With HSE06@PBE, we obtain for ZrHfCl8 in P2 a computed band-gap energy of 5.23 eV.
Calculations on an atomically thin sheet of IrCoCl6 in C2 (1L) with DFT (LDA) yield a computed band-gap energy of 0.97 eV.
With PW91, we obtain for α-cristobalite silica (001) in P41212 (7.1 Å slab) a computed band-gap energy of 3.48 eV. Experiment gives bulk SiO2 (amorphous, fused silica) a band gap of 9.0 eV (298 K).
With DFT-HSE06, we obtain for cubic strontium titanate a computed band-gap energy of 3.20 eV. When it is measured, the band gap is 3.2 eV (powder, photoelectrochemical photocurrent spectrum).
With DFT-PBEsol, we obtain for FeI2 in P-3m1 a computed band-gap energy of 0.00 eV.
With PBE+D3(BJ), we obtain for an atomically thin sheet of GaInS2 in R3m (3 layers thick) a computed band-gap energy of 1.16 eV.
With HSE06@PBE, we obtain for S in P3121 a computed band-gap energy of 2.74 eV. Measurements on S (Fddd) find a band gap of 2.65 eV (298 K).
With DFT-HSE06, we obtain for Zn2CdMgO4 (010) in Amm2 (3.9 Å slab) a computed band-gap energy of 0.00 eV.
Calculations on Al2In2Se3S3 in C2 with DFT-PBE yield a computed band-gap energy of 0.80 eV.
With vdW-DF-C09, we obtain for Pb5SSe2Te2 (11-20) in R3m (4.4 Å slab) a computed band-gap energy of 1.44 eV.
With DFT-r2SCAN, we obtain for InAgRbCsBr6 in F-43m a computed band-gap energy of 0.54 eV.
With DFT-HSE06, we obtain for delafossite CuInO2 a computed band-gap energy of 1.66 eV.
With DFT-HSE06, we obtain for InScN2 in P3m1 a computed band-gap energy of 2.51 eV.
Calculations on gamma-aluminum hydride (010) (3.7 Å slab) with HSE06@PBE yield a computed band-gap energy of 4.42 eV. In the lab, bulk AlH3 (R-3c) shows an optical gap of 3.72 eV (powder, UV-vis diffuse reflectance absorption edge).
Calculations on the (001) surface of Mg2ZnO3 in Immm (18.1 Å film) with DFT-HSE06 yield a computed band-gap energy of 2.89 eV.
Calculations on Ni4PdMnCo6Fe4 in Fmmm with DFT-PBEsol yield a computed band-gap energy of 0.00 eV.